fluorite-type Al2Cu
functional: PET-OMAD-S (machine-learned potential)
remark: without LO-TO splitting
highest zone-center phonon frequency: 282 cm-1

Ta3Zr2CrN6 in P3m1
functional: DFT-PBEsol
volume: 10.8 Å³/atom

Cd2InAlO5 in P6_3/mmc
functional: DFT-r2SCAN
density: 6.295 g/cm³
mean distance to the nearest neighbour: 2.042 Å
lattice constant a: 3.368 Å
lattice constant c: 23.98 Å
mean distance from the Cd site to its 4 nearest neighbours: 2.155 Å

ZnV2O6 in C2, +0.8% equibiaxial strain in (001)
functional: DFT-PBE
remark: doubtful: this method may have relaxed the cell to another structure than the given one
lattice constant a: 10.32 Å
lattice constant b: 3.685 Å
lattice constant c: 6.846 Å
density: 3.361 g/cm³
mean distance to the nearest neighbour: 1.751 Å
shortest distance from Zn to its first shell of neighbours: 1.950 Å

In2AlSbAs2 in I-4m2, (001) biaxial strain, ε∥ = -3%, ε⊥ = 0
functional: DFT-PBE
remark: doubtful: the gap is so narrow that the bands may be crossed or inverted
calculated band gap: 0.08 eV

GaN5O14 in I-4, +3% equibiaxial strain in (001)
functional: r2SCAN+D3(BJ)
volume: 12.6 Å³/atom
experiment: unstrained GaN5O14 (C2): volume 12.78 Å³/atom (173 K, diffraction)

CaV4O8 in R-3m
functional: revPBE
largest spin moment on one atom: 1.082 μB

PbCaZr2O6 in P4/mmm
functional: SCAN
remark: doubtful
hole mass (harmonic mean over directions): 1.814 m_e

BN, free-standing 2D crystal
functional: DFT-PBEsol
remark: without LO-TO splitting
highest zone-center phonon frequency: 1367 cm-1

ordered Ga0.5Al0.5P in P-4m2, +2.4% equibiaxial strain in (110)
functional: DFT-PBEsol
energy relative to the unstrained cell: 9.033 meV/atom
mean in-plane stress, positive in tension: 2.961 GPa

NaCuTe in P4/nmm
functional: DFT (LDA)
volume: 21.1 Å³/atom
experiment: volume 22.73 Å³/atom (diffraction)

IrAl5 in R-3c, -1.6% equibiaxial strain in (0001)
functional: DFT-PBEsol
lattice constant a: 4.596 Å
lattice constant c: 28.91 Å
density: 6.161 g/cm³
mean distance to the nearest neighbour: 2.643 Å
shortest distance from Ir to its first shell of neighbours: 2.658 Å
longest distance from Ir to its first shell of neighbours: 2.847 Å

defect chalcopyrite HgIn2Te4
functional: PET-OMAD-S (machine-learned potential)
formation energy: -0.26 eV/atom

Au3Sb in Pmm2
functional: DFT-PBEsol
volume: 19.1 Å³/atom

Au2BiSbS4 in Cc, ε_[001] = +1%, uniaxial
functional: DFT-PBE
calculated band gap: 1.27 eV

WCr7N8 in P3m1
functional: RPBE
density of states within about 0.4 eV of the Fermi level: 0.634 states/eV per atom

LiAg2Pb in Fm-3m
functional: DFT-PBE
lowest optical phonon at the zone centre (negative if imaginary): 72.77 cm⁻¹

Cd3HgSTe3 in R3m
functional: DFT-HSE06
calculated band gap: 1.20 eV

SiO2 in P6222, -3% uniaxial strain along [1-100]
functional: Tersoff (force field)
volume: 14.1 Å³/atom
experiment: unstrained SiO2 (P6222): volume 13.23 Å³/atom (diffraction)

MoCrO6 in Pm
functional: PET-OMAD-S+D3(BJ) (machine-learned potential)
volume: 14.2 Å³/atom

8H-SiC in P63mc, started as P63mc
functional: HSE06@PBE
calculated band gap: 2.68 eV
experiment: band gap 2.86 eV (8H, indirect, exciton gap)

Li4ScNbN4 in P2/m, -3% strain along the [100] axis, no transverse cell relaxation
functional: DFT-PBEsol
mean distance to the nearest neighbour: 2.019 Å
shortest distance from N to its first shell of neighbours: 1.960 Å
longest distance from N to its first shell of neighbours: 2.210 Å

Ti2V2Si3Pd in Pm, +2% strain along the [001] axis, no transverse cell relaxation
functional: DFT-PBE
density of states within about 0.2 eV of the Fermi level: 0.769 states/eV per atom
energy relative to the unstrained cell: 3.568 meV/atom
uniaxial stress, positive in tension: 3.830 GPa

In2GaN3 in Cm
functional: DFT-PBE
volume: 14.5 Å³/atom

HfZr2Ti2N5 in R3m
functional: DFT-PBE
density of states within about 0.2 eV of the Fermi level: 0.367 states/eV per atom

BaSrHfTiO6 in F-43m
functional: LAK
calculated band gap: 3.00 eV

GaAlO3 in R-3, under 4.5 GPa
functional: PET-OMat-S (machine-learned potential)
volume: 9.2 Å³/atom

PbSi4Ge5 in I-4m2
functional: GFN1-xTB (tight binding)
bulk modulus: 69 GPa

ordered Ta0.2Nb0.8N in Amm2, +2.25% equibiaxial strain in (001)
functional: PET-OMat-S (machine-learned potential)
volume: 11.4 Å³/atom

Cd2Mn3O8 in C2/m
functional: WC
calculated band gap: 0.74 eV

BaSrSb4O12 in P2/m
functional: HSE06@PBE
calculated band gap: 4.66 eV

GaAlAsSb in Pmm2
functional: DFT (LDA)
formation energy: -0.26 eV/atom